Calculated properties

Q: What does rVV10 give for SbNS₂Cl₆ in Immm?
A: The mean atomic volume is 25 Å^3/atom.
In the lab, it shows a volume of 26.22 Å³/atom (diffraction).

Task: estimate the HSE06 result for intermetallic LaMgAg₂In₂ in P-3m1.
Answer: softest optical mode frequency at q = 0 (negative if unstable) 45.25 cm⁻¹